Relaxed structures from a DFT study of vanadium (V, which isn't a vacancy) on Bi's site in Bi2Se3 (R-3m)

They can include metastable forms and reference structures, such as a clean host or a free molecule. Learned potentials proposed many of the starting structures, and made any amorphous part.

A periodic cell (Bi19Se30V, charge +2), relaxed in r2SCAN+rVV10 with forces of up to 0.10 eV/Å left:
50
Lattice="-10.3616 3.5894 0 -4.1447 -4.7858 -9.76 -6.217 -5.9823 9.76" pbc="T T T"
Se -4.182 -4.793 -9.718
Bi -12.404 -2.368 -7.772
Bi -8.283 -2.43 -7.804
Se -14.519 -3.565 -6.272
Se -10.349 -3.644 -6.261
Se -6.223 -3.633 -6.263
Se -12.394 0.045 -6.241
Se -16.602 -4.796 -3.5
Se -12.46 -4.784 -3.459
Se -8.272 -4.797 -3.463
Se -14.495 -1.221 -3.48
Se -6.211 -1.195 -3.471
Se -10.327 -1.234 -3.43
Bi -18.651 -5.958 -1.941
Bi -14.513 -5.981 -1.926
Bi -10.36 -5.998 -1.918
Bi -6.218 -5.998 -1.92
Bi -12.462 -2.404 -1.907
Bi -8.299 -2.404 -1.922
Bi -4.148 -2.404 -1.925
Bi -10.362 1.222 -1.928
Se -8.306 -7.201 0.011
Se -16.588 -7.145 0.036
Se -12.444 -7.148 0.025
Se -10.318 -3.604 0.036
Se -4.165 0.007 -0.008
Se -8.287 -0.017 0.07
Se -5.967 -3.742 0.184
Se -14.502 -3.338 0.175
Se -12.667 -0.123 0.162
V -14.523 -1.169 1.837
Bi -16.542 -4.801 1.902
Bi -12.48 -4.796 1.915
Bi -8.307 -4.751 1.903
Bi -10.403 -1.157 1.915
Bi -6.257 -1.224 1.896
Bi -2.024 -1.206 1.878
Bi -10.353 -8.364 1.99
Se -5.882 -5.788 3.185
Se -4.14 -2.784 3.187
Se -12.766 -2.208 3.202
Se -14.498 -5.979 3.496
Se -10.354 -5.924 3.5
Se -8.337 -2.373 3.467
Se -8.268 -7.188 6.285
Se -14.571 -3.62 6.271
Se -6.228 -3.6 6.265
Se -10.398 -3.537 6.275
Bi -12.438 -4.789 7.824
Bi -8.301 -4.769 7.835

A periodic cell (Bi19Se30V, atomic moments summing to 1.8 μB), relaxed in r2SCAN+rVV10 with forces of up to 0.16 eV/Å left:
50
Lattice="-10.3616 3.5894 0 -4.1447 -4.7858 -9.76 -6.217 -5.9823 9.76" pbc="T T T"
Se -4.159 -4.782 -9.746
Bi -12.42 -2.388 -7.795
Bi -8.291 -2.4 -7.804
Se -14.514 -3.587 -6.271
Se -10.345 -3.608 -6.259
Se -6.239 -3.61 -6.261
Se -12.408 0.041 -6.256
Se -16.593 -4.8 -3.483
Se -12.457 -4.796 -3.464
Se -8.293 -4.799 -3.469
Se -14.507 -1.214 -3.487
Se -6.219 -1.195 -3.468
Se -10.32 -1.22 -3.447
Bi -18.672 -5.976 -1.91
Bi -14.529 -5.988 -1.924
Bi -10.37 -5.995 -1.906
Bi -6.223 -5.995 -1.927
Bi -12.443 -2.405 -1.915
Bi -8.291 -2.397 -1.916
Bi -4.137 -2.391 -1.945
Bi -10.355 1.212 -1.905
Se -16.592 -7.169 0.016
Se -12.439 -7.173 0.012
Se -8.305 -7.195 0.004
Se -10.34 -3.59 0.008
Se -8.304 -0.004 0.026
Se -4.162 0 0.006
Se -6.035 -3.691 0.111
Se -14.497 -3.405 0.089
Se -12.611 -0.098 0.108
V -14.506 -1.202 1.656
Bi -8.232 -4.787 1.943
Bi -16.546 -4.717 1.943
Bi -12.452 -4.722 1.937
Bi -6.189 -1.267 1.947
Bi -2.108 -1.267 1.947
Bi -10.418 -1.208 1.933
Bi -10.369 -8.367 1.979
Se -12.726 -2.218 3.247
Se -5.917 -5.804 3.254
Se -4.147 -2.715 3.257
Se -14.495 -5.95 3.486
Se -10.346 -5.939 3.499
Se -8.316 -2.401 3.484
Se -8.27 -7.179 6.276
Se -14.559 -3.621 6.293
Se -6.233 -3.595 6.281
Se -10.401 -3.55 6.288
Bi -12.455 -4.784 7.873
Bi -8.298 -4.769 7.854

A periodic cell (Bi19Se30V, charge -2, atomic moments summing to 3.3 μB), relaxed in r2SCAN+rVV10:
50
Lattice="-10.3616 3.5894 0 -4.1447 -4.7858 -9.76 -6.217 -5.9823 9.76" pbc="T T T"
Se -4.165 -4.778 -9.748
Bi -12.43 -2.402 -7.819
Bi -8.284 -2.39 -7.827
Se -14.531 -3.602 -6.299
Se -10.351 -3.61 -6.305
Se -6.236 -3.603 -6.3
Se -12.413 0.028 -6.301
Se -14.503 -1.207 -3.455
Se -16.602 -4.814 -3.444
Se -12.46 -4.804 -3.44
Se -8.298 -4.801 -3.441
Se -10.313 -1.211 -3.423
Se -6.215 -1.187 -3.447
Bi -18.68 -5.982 -1.891
Bi -14.535 -5.978 -1.898
Bi -10.375 -5.979 -1.902
Bi -6.217 -5.981 -1.912
Bi -12.433 -2.399 -1.893
Bi -8.271 -2.389 -1.903
Bi -4.136 -2.391 -1.92
Bi -10.371 1.207 -1.882
Se -16.599 -7.179 0.011
Se -12.437 -7.183 0.004
Se -8.3 -7.187 -0.003
Se -6.086 -3.663 0.048
Se -10.351 -3.586 -0.016
Se -8.3 0.003 -0.008
Se -4.165 0.001 0.004
Se -14.488 -3.454 0.053
Se -12.557 -0.071 0.06
V -14.503 -1.198 1.68
Bi -8.21 -4.796 1.946
Bi -16.537 -4.704 1.949
Bi -12.435 -4.719 1.934
Bi -6.188 -1.275 1.936
Bi -2.128 -1.276 1.941
Bi -10.425 -1.231 1.941
Bi -10.367 -8.363 1.955
Se -5.991 -5.84 3.275
Se -4.164 -2.641 3.27
Se -12.646 -2.268 3.256
Se -14.486 -5.948 3.466
Se -10.334 -5.941 3.473
Se -8.304 -2.406 3.471
Se -8.267 -7.17 6.3
Se -14.556 -3.616 6.32
Se -10.397 -3.553 6.324
Se -6.234 -3.597 6.314
Bi -12.471 -4.779 7.89
Bi -8.304 -4.767 7.857

A periodic cell (Bi19Se30V, charge -1, atomic moments summing to 2.6 μB), relaxed in r2SCAN+rVV10:
50
Lattice="-10.3616 3.5894 0 -4.1447 -4.7858 -9.76 -6.217 -5.9823 9.76" pbc="T T T"
Bi -12.427 -2.403 -7.819
Bi -8.288 -2.388 -7.821
Se -14.521 -3.595 -6.282
Se -10.346 -3.599 -6.284
Se -6.24 -3.596 -6.28
Se -12.425 0.025 -6.281
Se -16.587 -4.801 -3.464
Se -12.458 -4.8 -3.458
Se -8.305 -4.797 -3.454
Se -14.512 -1.211 -3.472
Se -6.231 -1.198 -3.458
Se -10.329 -1.218 -3.436
Bi -18.673 -5.98 -1.908
Bi -14.528 -5.982 -1.919
Bi -10.373 -5.983 -1.905
Bi -6.214 -5.979 -1.914
Bi -12.439 -2.401 -1.892
Bi -8.281 -2.392 -1.902
Bi -4.142 -2.392 -1.93
Bi -10.364 1.204 -1.899
Se -10.367 -10.76 -0.002
Se -16.594 -7.184 0.002
Se -12.438 -7.189 -0.001
Se -8.303 -7.192 -0.003
Se -10.364 -3.584 -0.01
Se -8.296 0.006 -0.009
Se -4.155 0.004 -0.004
Se -6.092 -3.655 0.063
Se -14.5 -3.452 0.065
Se -12.557 -0.067 0.069
V -14.503 -1.193 1.696
Bi -12.439 -4.72 1.948
Bi -6.183 -1.273 1.942
Bi -2.122 -1.268 1.943
Bi -10.426 -1.228 1.945
Bi -10.374 -8.361 1.962
Bi -8.21 -4.797 1.96
Bi -16.545 -4.71 1.957
Se -5.995 -5.852 3.288
Se -4.147 -2.627 3.284
Se -12.639 -2.274 3.278
Se -10.34 -5.952 3.493
Se -14.496 -5.949 3.486
Se -8.289 -2.409 3.486
Se -8.272 -7.177 6.288
Se -14.551 -3.613 6.301
Se -10.393 -3.559 6.3
Se -6.224 -3.59 6.292
Bi -8.298 -4.767 7.846
Bi -12.47 -4.783 7.876

A periodic cell (Bi19Se30V, charge +1, atomic moments summing to 1.1 μB), relaxed in r2SCAN+rVV10 with forces of up to 0.16 eV/Å left:
50
Lattice="-10.3616 3.5894 0 -4.1447 -4.7858 -9.76 -6.217 -5.9823 9.76" pbc="T T T"
Se -4.171 -4.783 -9.74
Bi -12.413 -2.375 -7.785
Bi -8.291 -2.412 -7.798
Se -14.514 -3.567 -6.265
Se -10.351 -3.615 -6.25
Se -6.232 -3.614 -6.255
Se -12.405 0.05 -6.25
Se -16.6 -4.79 -3.486
Se -12.46 -4.788 -3.459
Se -8.288 -4.794 -3.47
Se -14.501 -1.205 -3.474
Se -6.213 -1.193 -3.463
Se -10.321 -1.226 -3.443
Bi -18.667 -5.961 -1.922
Bi -14.527 -5.98 -1.92
Bi -10.368 -5.994 -1.911
Bi -6.229 -5.995 -1.92
Bi -12.457 -2.401 -1.913
Bi -8.301 -2.396 -1.92
Bi -4.143 -2.387 -1.922
Bi -10.354 1.219 -1.914
Se -16.591 -7.152 0.027
Se -12.444 -7.154 0.016
Se -8.306 -7.194 0.007
Se -10.326 -3.597 0.034
Se -8.31 -0.008 0.045
Se -4.165 0.015 0.003
Se -14.504 -3.364 0.127
Se -12.648 -0.106 0.141
Se -5.998 -3.708 0.152
V -14.52 -1.191 1.758
Bi -16.547 -4.755 1.925
Bi -12.474 -4.752 1.93
Bi -8.276 -4.756 1.919
Bi -10.415 -1.169 1.925
Bi -6.22 -1.244 1.937
Bi -2.077 -1.238 1.929
Bi -10.366 -8.365 1.977
Se -5.897 -5.791 3.222
Se -4.15 -2.723 3.224
Se -12.748 -2.207 3.23
Se -14.502 -5.959 3.499
Se -10.351 -5.923 3.494
Se -8.338 -2.377 3.479
Se -8.276 -7.186 6.286
Se -14.567 -3.614 6.28
Se -6.234 -3.593 6.274
Se -10.407 -3.539 6.286
Bi -8.302 -4.771 7.848
Bi -12.45 -4.782 7.853

A periodic cell (Bi19Se30V, charge +2), relaxed in r2SCAN+rVV10:
50
Lattice="-10.3616 3.5894 0 -4.1447 -4.7858 -9.76 -6.217 -5.9823 9.76" pbc="T T T"
Bi -12.413 -2.367 -7.794
Bi -8.283 -2.431 -7.827
Se -14.531 -3.562 -6.293
Se -10.36 -3.647 -6.285
Se -6.216 -3.635 -6.289
Se -12.399 0.037 -6.257
Se -16.61 -4.798 -3.514
Se -12.458 -4.784 -3.474
Se -8.283 -4.803 -3.486
Se -14.498 -1.233 -3.49
Se -6.205 -1.213 -3.493
Se -10.316 -1.244 -3.449
Bi -18.657 -5.952 -1.96
Bi -10.361 1.22 -1.955
Bi -14.51 -5.963 -1.912
Bi -10.358 -6.004 -1.935
Bi -6.224 -6.012 -1.94
Bi -12.467 -2.429 -1.913
Bi -8.305 -2.408 -1.946
Bi -4.153 -2.419 -1.944
Se -16.593 -7.156 0.012
Se -12.453 -7.163 -0.002
Se -8.308 -7.206 -0.009
Se -10.318 -3.61 0.02
Se -4.174 -0.001 -0.029
Se -0.045 -0.018 0.033
Se -14.497 -3.471 0.067
Se -8.288 -0.032 0.065
Se -5.931 -3.764 0.2
Se -12.714 -0.153 0.196
Bi -2.013 -1.192 1.849
Bi -16.541 -4.805 1.877
Bi -12.484 -4.793 1.888
Bi -8.294 -4.762 1.907
Bi -10.428 -1.172 1.915
Bi -6.294 -1.204 1.866
V -14.531 -1.056 1.859
Bi -10.341 -8.352 1.98
Se -5.871 -5.793 3.161
Se -4.146 -2.757 3.215
Se -12.783 -2.218 3.18
Se -14.5 -5.986 3.473
Se -10.335 -5.929 3.49
Se -8.348 -2.378 3.455
Se -10.407 -3.567 6.248
Se -6.235 -3.605 6.243
Se -8.27 -7.208 6.269
Se -14.583 -3.623 6.256
Bi -12.426 -4.795 7.799
Bi -8.327 -4.762 7.801

A periodic cell (Bi19Se30V, charge +2), relaxed in r2SCAN+rVV10 with forces of up to 0.11 eV/Å left:
50
Lattice="-10.3616 3.5894 0 -4.1447 -4.7858 -9.76 -6.217 -5.9823 9.76" pbc="T T T"
Se -4.179 -4.801 -9.719
Bi -8.286 -2.457 -7.784
Bi -12.377 -2.371 -7.759
Se -14.496 -3.578 -6.257
Se -6.228 -3.671 -6.248
Se -10.342 -3.642 -6.243
Se -12.386 0.042 -6.237
Se -16.598 -4.819 -3.496
Se -12.444 -4.8 -3.461
Se -8.263 -4.825 -3.47
Se -14.51 -1.218 -3.485
Se -10.418 -1.205 -3.469
Se -6.202 -1.197 -3.461
Bi -10.37 1.175 -1.961
Bi -18.644 -5.975 -1.911
Bi -14.514 -5.988 -1.935
Bi -10.35 -6.009 -1.913
Bi -6.227 -5.999 -1.933
Bi -12.444 -2.384 -1.944
Bi -8.261 -2.445 -1.872
Bi -4.163 -2.395 -1.936
Se -16.575 -7.151 0.046
Se -8.296 -7.22 0.023
Se -10.317 -3.607 0.042
Se -6.199 -3.609 -0.015
Se -4.158 -0.008 0.006
Se -12.432 -7.14 0.054
Se -8.292 -0.036 0.073
Se -12.725 -0.193 0.225
Se -14.493 -3.257 0.27
Bi -12.451 -4.876 1.923
Bi -16.53 -4.768 1.934
Bi -8.291 -4.766 1.882
V -14.297 -1.335 1.934
Bi -6.213 -1.253 1.885
Bi -2.034 -1.252 1.915
Bi -10.327 -1.154 1.909
Bi -10.347 -8.414 1.98
Se -5.848 -5.778 3.189
Se -4.128 -2.828 3.173
Se -12.674 -2.261 3.317
Se -14.485 -6 3.506
Se -10.362 -5.963 3.49
Se -8.315 -2.387 3.459
Se -8.261 -7.168 6.263
Se -14.571 -3.647 6.287
Se -6.221 -3.614 6.284
Se -10.386 -3.529 6.294
Bi -12.425 -4.794 7.844
Bi -8.267 -4.811 7.851

A periodic cell (Bi37Se57V, charge +2), relaxed in r2SCAN+rVV10:
95
Lattice="-4.1447 9.5717 -9.76 -14.5063 3.5894 0 -4.1447 11.9646 9.76" pbc="T T T"
Bi -8.299 11.936 -7.816
Bi -16.583 11.959 -7.827
Bi -12.453 11.959 -7.819
Se -4.147 7.175 -6.271
Se -14.519 10.753 -6.273
Se -10.376 10.755 -6.264
Se -6.219 10.755 -6.267
Se -16.577 14.356 -6.271
Se -12.402 14.378 -6.286
Se -8.293 14.354 -6.297
Se -10.37 5.978 -3.504
Se -6.216 5.995 -3.486
Se -16.587 9.575 -3.492
Se -12.43 9.563 -3.497
Se -8.28 9.565 -3.485
Se -4.142 9.562 -3.507
Se -14.5 13.148 -3.489
Se -10.315 13.127 -3.462
Se -6.217 13.142 -3.491
Se -16.583 16.735 -3.498
Se -12.459 16.723 -3.47
Se -8.322 16.753 -3.512
Bi -18.653 15.545 -1.952
Bi -14.517 15.548 -1.952
Bi -12.44 4.782 -1.948
Bi -8.312 4.789 -1.935
Bi -4.15 4.789 -1.947
Bi -14.498 8.366 -1.946
Bi -10.366 8.353 -1.933
Bi -6.216 8.368 -1.945
Bi -12.449 11.935 -1.924
Bi -16.59 11.957 -1.947
Bi -8.292 11.956 -1.95
Bi -10.352 15.571 -1.927
Bi -6.219 15.564 -1.948
Bi -8.285 19.15 -1.945
Bi -16.609 19.162 -1.949
Bi -12.432 19.174 -1.939
Se -10.365 3.591 -0.006
Se -6.218 3.623 0.023
Se -2.083 3.614 0.014
Se -12.439 7.172 -0.007
Se -8.289 7.185 -0.003
Se -14.498 10.754 -0.016
Se -10.336 10.752 0.03
Se -12.471 14.338 0.016
Se -8.28 14.324 0.03
Se -18.671 17.949 -0.033
Se -14.552 17.924 0.002
Se -10.378 17.931 -0.009
Se -20.745 21.532 -0.018
Se -16.594 21.543 -0.018
Se -12.455 21.526 -0.004
Se -16.806 14.226 0.143
Se -4.146 7.447 0.157
Se -5.969 10.62 0.177
V -4.191 9.582 1.808
Bi -14.512 5.978 1.94
Bi -10.364 5.982 1.929
Bi -6.196 5.963 1.871
Bi -16.626 9.563 1.878
Bi -12.465 9.57 1.941
Bi -8.298 9.596 1.886
Bi -6.258 13.134 1.876
Bi -14.54 13.193 1.876
Bi -16.559 16.731 1.856
Bi -12.425 16.763 1.945
Bi -8.298 16.751 1.937
Bi -18.664 20.322 1.918
Bi -14.521 20.336 1.94
Bi -10.365 20.336 1.937
Bi -10.405 13.168 1.96
Se -5.905 8.554 3.176
Se -16.922 12.152 3.157
Se -18.657 15.171 3.16
Se -14.553 8.396 3.477
Se -10.332 8.394 3.474
Se -12.504 11.975 3.481
Se -8.3 11.97 3.471
Se -6.22 15.505 3.462
Se -14.532 15.555 3.456
Se -10.375 15.565 3.505
Se -16.604 19.094 3.46
Se -12.446 19.148 3.493
Se -14.538 10.778 6.243
Se -6.235 10.774 6.247
Se -16.608 14.351 6.236
Se -10.369 10.789 6.264
Se -12.444 14.367 6.265
Se -8.3 14.414 6.291
Se -18.665 17.925 6.254
Bi -14.524 13.173 7.81
Bi -10.388 13.161 7.83
Bi -6.209 13.159 7.823
Se -4.161 11.97 9.75

A periodic cell (Bi37Se57V, atomic moments summing to 1.9 μB), relaxed in r2SCAN+rVV10:
95
Lattice="-4.1447 9.5717 -9.76 -14.5063 3.5894 0 -4.1447 11.9646 9.76" pbc="T T T"
Bi -16.578 11.964 -7.818
Bi -12.431 11.982 -7.813
Bi -8.292 11.97 -7.821
Se -4.142 7.173 -6.268
Se -14.505 10.77 -6.266
Se -10.362 10.766 -6.269
Se -6.218 10.769 -6.268
Se -16.574 14.363 -6.266
Se -12.411 14.385 -6.262
Se -8.284 14.375 -6.27
Se -10.357 5.98 -3.488
Se -6.204 5.979 -3.481
Se -16.578 9.569 -3.485
Se -12.425 9.569 -3.484
Se -8.276 9.573 -3.477
Se -4.131 9.571 -3.498
Se -10.306 13.133 -3.454
Se -14.486 13.16 -3.474
Se -6.205 13.151 -3.475
Se -16.572 16.74 -3.479
Se -12.455 16.727 -3.46
Se -8.303 16.751 -3.485
Bi -12.43 4.78 -1.933
Bi -8.288 4.785 -1.924
Bi -4.137 4.786 -1.926
Bi -14.498 8.359 -1.934
Bi -10.354 8.368 -1.923
Bi -6.199 8.369 -1.931
Bi -12.424 11.942 -1.903
Bi -16.57 11.956 -1.935
Bi -8.28 11.957 -1.923
Bi -18.64 15.553 -1.938
Bi -14.49 15.556 -1.931
Bi -10.338 15.551 -1.89
Bi -6.218 15.565 -1.921
Bi -16.581 19.156 -1.923
Bi -12.443 19.152 -1.913
Bi -8.295 19.15 -1.936
Se -0.004 0.006 0.006
Se -10.357 3.591 0.006
Se -6.211 3.596 0.002
Se -2.07 3.593 0.001
Se -12.43 7.178 0.001
Se -8.282 7.181 -0.004
Se -14.491 10.757 -0.01
Se -10.337 10.759 0.013
Se -12.445 14.345 0.017
Se -8.296 14.346 0.009
Se -18.656 17.949 -0.007
Se -14.515 17.944 -0.002
Se -10.362 17.937 0.011
Se -20.73 21.533 0.004
Se -16.578 21.54 0.003
Se -12.441 21.531 0.013
Se -4.136 7.345 0.093
Se -6.018 10.656 0.126
Se -16.761 14.249 0.123
V -4.146 9.558 1.683
Bi -14.512 5.999 1.944
Bi -10.349 5.985 1.946
Bi -6.181 6.038 1.925
Bi -16.611 9.621 1.924
Bi -8.226 9.571 1.935
Bi -14.567 13.164 1.928
Bi -16.629 16.693 1.944
Bi -12.446 16.744 1.938
Bi -8.28 16.728 1.946
Bi -18.657 20.323 1.949
Bi -14.529 20.318 1.944
Bi -10.364 20.335 1.94
Bi -12.433 9.57 1.951
Bi -6.17 13.098 1.951
Bi -10.37 13.15 1.951
Se -16.849 12.118 3.237
Se -5.947 8.525 3.251
Se -18.648 15.273 3.276
Se -14.513 8.402 3.495
Se -10.322 8.383 3.49
Se -12.475 11.969 3.49
Se -8.279 11.954 3.497
Se -14.523 15.54 3.489
Se -10.369 15.549 3.497
Se -6.202 15.527 3.5
Se -16.602 19.116 3.501
Se -12.439 19.139 3.495
Se -14.524 10.776 6.269
Se -10.364 10.776 6.28
Se -6.226 10.767 6.275
Se -16.585 14.353 6.266
Se -12.435 14.356 6.278
Se -8.289 14.397 6.295
Se -18.649 17.922 6.266
Bi -14.516 13.166 7.829
Bi -6.209 13.159 7.844
Bi -10.37 13.171 7.851

A periodic cell (Bi37Se57V, charge -1, atomic moments summing to 2.6 μB), relaxed in r2SCAN+rVV10:
95
Lattice="-4.1447 9.5717 -9.76 -14.5063 3.5894 0 -4.1447 11.9646 9.76" pbc="T T T"
Bi -16.576 11.966 -7.823
Bi -12.425 11.985 -7.819
Bi -8.289 11.984 -7.825
Se -4.143 7.173 -6.275
Se -14.502 10.774 -6.269
Se -10.358 10.771 -6.273
Se -6.217 10.774 -6.274
Se -16.576 14.365 -6.269
Se -12.415 14.384 -6.265
Se -8.279 14.384 -6.264
Se -10.352 5.984 -3.482
Se -6.201 5.983 -3.471
Se -16.577 9.57 -3.476
Se -12.426 9.572 -3.484
Se -8.277 9.577 -3.474
Se -4.132 9.574 -3.489
Se -10.315 13.139 -3.46
Se -14.494 13.169 -3.473
Se -6.212 13.158 -3.476
Se -16.565 16.748 -3.473
Se -12.449 16.736 -3.465
Se -8.291 16.758 -3.491
Bi -12.428 4.785 -1.931
Bi -8.278 4.79 -1.918
Bi -4.133 4.809 -1.903
Bi -14.497 8.37 -1.929
Bi -10.351 8.381 -1.921
Bi -6.193 8.386 -1.913
Bi -16.566 11.972 -1.919
Bi -12.414 11.957 -1.904
Bi -8.262 11.957 -1.908
Bi -14.501 15.549 -1.916
Bi -10.349 15.545 -1.905
Bi -18.64 15.551 -1.917
Bi -6.224 15.562 -1.93
Bi -12.438 19.144 -1.925
Bi -8.297 19.147 -1.94
Bi -16.573 19.153 -1.93
Se -14.506 3.596 0.007
Se -10.356 3.591 0.006
Se -6.212 3.59 -0.001
Se -2.066 3.586 -0.003
Se -12.428 7.178 0.001
Se -8.284 7.18 -0.005
Se -14.491 10.758 -0.009
Se -10.354 10.769 -0.004
Se -12.42 14.356 -0.001
Se -8.292 14.356 -0.001
Se -10.358 17.944 0.01
Se -18.648 17.955 -0.008
Se -14.502 17.954 -0.005
Se -20.726 21.539 0.004
Se -16.575 21.544 0.005
Se -12.435 21.538 0.012
Se -4.135 7.319 0.068
Se -6.09 10.698 0.068
Se -16.691 14.287 0.066
V -4.145 9.567 1.694
Bi -14.508 6.006 1.94
Bi -10.347 5.992 1.948
Bi -16.597 9.647 1.947
Bi -14.581 13.141 1.942
Bi -10.364 13.141 1.94
Bi -6.166 13.092 1.943
Bi -16.634 16.683 1.939
Bi -12.453 16.731 1.928
Bi -8.28 16.726 1.935
Bi -18.651 20.327 1.943
Bi -14.525 20.322 1.936
Bi -10.365 20.335 1.931
Bi -6.179 6.063 1.95
Bi -12.417 9.571 1.951
Bi -8.203 9.559 1.953
Se -6.008 8.494 3.299
Se -16.781 12.086 3.287
Se -18.649 15.309 3.287
Se -14.505 8.402 3.494
Se -10.329 8.375 3.496
Se -12.45 11.959 3.492
Se -8.269 11.957 3.497
Se -14.527 15.537 3.489
Se -10.367 15.545 3.486
Se -6.2 15.53 3.488
Se -16.596 19.119 3.491
Se -12.439 19.134 3.485
Se -14.514 10.777 6.27
Se -10.354 10.777 6.276
Se -6.215 10.769 6.269
Se -16.578 14.357 6.268
Se -12.431 14.358 6.279
Se -8.286 14.401 6.303
Se -18.645 17.93 6.271
Bi -14.509 13.165 7.829
Bi -6.211 13.167 7.843
Bi -10.361 13.178 7.852

A periodic cell (Bi37Se57V, charge +1, atomic moments summing to 1.1 μB), relaxed in r2SCAN+rVV10:
95
Lattice="-4.1447 9.5717 -9.76 -14.5063 3.5894 0 -4.1447 11.9646 9.76" pbc="T T T"
Se -4.152 9.577 -9.754
Bi -16.58 11.962 -7.818
Bi -12.438 11.967 -7.812
Bi -8.291 11.954 -7.813
Se -4.142 7.174 -6.263
Se -14.509 10.759 -6.266
Se -10.366 10.756 -6.264
Se -6.217 10.761 -6.262
Se -16.572 14.362 -6.266
Se -12.399 14.383 -6.27
Se -8.29 14.367 -6.271
Se -10.361 5.979 -3.486
Se -6.209 5.985 -3.473
Se -16.58 9.57 -3.478
Se -12.426 9.563 -3.479
Se -8.28 9.573 -3.475
Se -4.134 9.571 -3.493
Se -6.211 13.145 -3.472
Se -14.486 13.154 -3.474
Se -16.577 16.737 -3.479
Se -12.459 16.724 -3.456
Se -8.311 16.752 -3.49
Se -10.312 13.129 -3.447
Bi -12.433 4.777 -1.932
Bi -8.297 4.786 -1.921
Bi -4.143 4.784 -1.925
Bi -14.497 8.359 -1.928
Bi -10.358 8.36 -1.921
Bi -6.212 8.371 -1.935
Bi -12.433 11.938 -1.903
Bi -16.574 11.956 -1.938
Bi -8.286 11.956 -1.922
Bi -18.647 15.551 -1.936
Bi -14.497 15.555 -1.932
Bi -10.341 15.555 -1.893
Bi -6.219 15.564 -1.923
Bi -8.291 19.148 -1.935
Bi -16.593 19.154 -1.924
Bi -12.436 19.158 -1.919
Se -10.358 3.59 0.008
Se -6.213 3.614 0.021
Se -2.073 3.595 0.009
Se -12.432 7.175 0.006
Se -8.282 7.181 0.001
Se -14.495 10.751 -0.003
Se -10.332 10.753 0.032
Se -12.456 14.341 0.021
Se -8.295 14.34 0.022
Se -18.663 17.948 -0.013
Se -14.529 17.933 0.004
Se -10.367 17.935 0.009
Se -20.735 21.53 0.003
Se -16.584 21.541 0
Se -12.447 21.53 0.013
Se -4.14 7.398 0.121
Se -6.009 10.649 0.145
Se -16.786 14.232 0.138
V -4.168 9.56 1.724
Bi -14.513 5.989 1.945
Bi -10.353 5.984 1.94
Bi -6.185 5.999 1.906
Bi -16.618 9.605 1.918
Bi -8.258 9.585 1.916
Bi -6.208 13.109 1.931
Bi -14.559 13.171 1.916
Bi -16.595 16.703 1.916
Bi -8.283 16.737 1.95
Bi -12.435 16.753 1.945
Bi -18.661 20.317 1.94
Bi -14.522 20.322 1.946
Bi -10.361 20.334 1.942
Bi -12.448 9.569 1.954
Bi -10.385 13.161 1.958
Se -5.912 8.547 3.209
Se -16.875 12.129 3.215
Se -18.655 15.227 3.214
Se -14.534 8.4 3.494
Se -10.324 8.388 3.487
Se -12.491 11.972 3.491
Se -8.292 11.96 3.493
Se -14.524 15.546 3.482
Se -6.208 15.518 3.496
Se -10.371 15.557 3.505
Se -16.601 19.097 3.489
Se -12.439 19.142 3.499
Se -14.529 10.774 6.269
Se -10.366 10.783 6.282
Se -6.226 10.765 6.268
Se -16.595 14.352 6.259
Se -12.44 14.357 6.28
Se -8.292 14.405 6.303
Se -18.655 17.92 6.269
Bi -14.519 13.168 7.827
Bi -10.378 13.163 7.849
Bi -6.207 13.161 7.844

A periodic cell (Bi19Se30V, charge +2), relaxed in HSE06 with forces of up to 0.12 eV/Å left:
50
Lattice="-10.3616 3.5894 0 -4.1447 -4.7858 -9.76 -6.217 -5.9823 9.76" pbc="T T T"
Se -4.193 -4.798 -9.719
Bi -12.399 -2.37 -7.793
Bi -8.276 -2.435 -7.822
Se -14.514 -3.56 -6.318
Se -10.353 -3.641 -6.314
Se -6.214 -3.63 -6.311
Se -12.394 0.037 -6.291
Se -16.607 -4.79 -3.45
Se -12.465 -4.778 -3.414
Se -8.271 -4.792 -3.417
Se -14.494 -1.222 -3.436
Se -10.327 -1.238 -3.389
Se -6.206 -1.193 -3.424
Bi -14.515 -5.98 -1.912
Bi -10.361 -5.994 -1.9
Bi -6.223 -5.993 -1.901
Bi -18.653 -5.949 -1.925
Bi -12.471 -2.403 -1.886
Bi -8.306 -2.401 -1.911
Bi -4.149 -2.405 -1.903
Bi -10.364 1.223 -1.913
Se -8.304 -7.199 0.006
Se -16.588 -7.138 0.038
Se -12.445 -7.143 0.023
Se -10.311 -3.607 0.042
Se -4.168 0.004 -0.009
Se -8.283 -0.03 0.077
Se -5.943 -3.75 0.193
Se -14.501 -3.314 0.191
Se -12.687 -0.135 0.182
V -14.529 -1.161 1.827
Bi -16.536 -4.812 1.877
Bi -12.485 -4.796 1.893
Bi -8.308 -4.74 1.879
Bi -10.409 -1.153 1.895
Bi -6.264 -1.23 1.87
Bi -2.012 -1.208 1.854
Bi -10.345 -8.36 1.971
Se -5.863 -5.785 3.13
Se -4.138 -2.801 3.137
Se -12.777 -2.2 3.145
Se -14.496 -5.982 3.448
Se -10.349 -5.925 3.446
Se -8.337 -2.371 3.416
Se -8.272 -7.195 6.337
Se -14.576 -3.63 6.328
Se -6.236 -3.599 6.32
Se -10.399 -3.536 6.327
Bi -12.434 -4.796 7.849
Bi -8.301 -4.773 7.858
